AgNO₃ (silver nitrate) (space group P2₁2₁2, orthorhombic) by MACE-MPA-0+D3(BJ) (machine-learned potential) (remark: doubtful: it relaxed to a cell whose proportions differ from the given one's by over 8%) -> volume 13.8 Å³/atom [experiment: AgNO3 (Pbca): volume 12.97 Å³/atom (diffraction)]
BeZnS₂(010) slab (space group Pmn2₁, orthorhombic), 14.5 Å film by r²SCAN -> calculated band gap 3.31 eV
K₂PtI₃Br (space group Amm2, orthorhombic) by TPSS (remark: doubtful: it includes the strain energy of another functional's geometry) -> energy of mixing from K2PtBr4 and K2PtI4 in the P4/mmm structure 1.676 meV/atom
ScZrBi(001) slab (space group P4/nmm, tetragonal), 7.9 Å film by r2SCAN+SOC -> work function 2.79 eV
CsHg₂GaSe₄ (space group I222, orthorhombic) by HSE -> calculated smallest direct gap 2.378 eV
CaZnO₂ (space group Pnma, orthorhombic) by GGA-PBEsol -> formation energy -2.23 eV/atom
InNiGe (space group F-43m) by r²SCAN -> density of states within about 0.4 eV of the Fermi level 0.368 states/eV per atom
SrCaTi2N4 (space group P4mm), neutral Sr interstitial, 32-atom cell by r²SCAN (remark: doubtful: the moment doesn't fit the electron count, so bands are partly filled on this k-mesh) -> net spin moment of the cell 0.643 μB, largest spin moment on one atom 0.068 μB
PtAu3 (space group C2/m), neutral Pt vacancy, 32-atom cell by r²SCAN -> density of states within about 0.4 eV of the Fermi level 0.287 states/eV per atom
ScInGaN₃ (space group P3m1, trigonal), V_Ga× (site 1 of 2), 36-atom cell, from the pure elements by r2SCAN+D3(BJ) -> formation energy 7.03 eV
3C-silicon carbide, O_C, 1 in 27 by r²SCAN -> lattice constant a 4.354 Å, mean distance from the doped site to its 4 nearest neighbours 2.010 Å, change in volume per atom -0.156 %
Hf2NbAl (space group P4/mmm), neutral Al-on-Hf antisite, 32-atom cell by r²SCAN -> density of states within about 0.4 eV of the Fermi level 0.818 states/eV per atom
NpSb₂ (neptunium diantimonide) (space group Cmce, orthorhombic), (110) surface plane, 4.3 Å film by SOGGA (remark: doubtful: it includes the strain energy of another functional's geometry) -> surface energy 0.82 J/m2
LuSF (space group R-3m), (11-20) surface, 3.9 Å film by HSE -> calculated band gap 4.26 eV
YScAsTe (space group R3m), (11-20) surface, 10.0 Å film by r²SCAN -> density of states within about 0.2 eV of the Fermi level 0.327 states/eV per atom
HfW₃N₂ (space group P4mm, tetragonal), O_N (next to 4 Hf and 2 W), 1 in 8 by HSE -> density of states within about 0.4 eV of the Fermi level 0.243 states/eV per atom